DFT results

crystal, symmetry, functional, volume per atom [Å³/atom], measured
Sb2AsSe2, C2/m, HSE06+D3, 26.0, -
MgY2, Cmcm, r2SCAN meta-GGA, 29.5, -
AlGaS2Se, #8, r2SCAN meta-GGA, 22.9, -
Gd3YCu2O8, #38, GGA-PBEsol, 12.4, -
Ca2MnBiO6, #12, GGA-PBEsol, 12.3, -
MgCdHg2Te4, #99, GGA-PBEsol, 27.2, -
Hf4VC5, I4/mmm, PET-MAD-S 1.6 (machine-learned potential), 11.8, -
V7Ge, #139, PET-MAD-S 1.6 (machine-learned potential), 13.5, -
Ta3W, R-3m, r2SCAN meta-GGA, 17.4, -
Rb2CaZn2Se3S, #8, HSE06 hybrid DFT, 27.9, -
FePd6Au5, #65, r2SCAN meta-GGA, 15.8, -
Ba2CdAsBi, #36, HSE06 hybrid DFT, 36.3, -
LaCrF6, #225, HSE06 hybrid DFT, 19.0, -
Ba8ZnGa2, C2/m, GGA-PBEsol, 39.9, -
Mn2ReCdGe2, #66, r2SCAN meta-GGA, 17.8, -
Mg2Si, Pnma, GGA-PBEsol, 19.4, Mg2Si (Fm-3m): volume 21.22 Å³/atom (diffraction)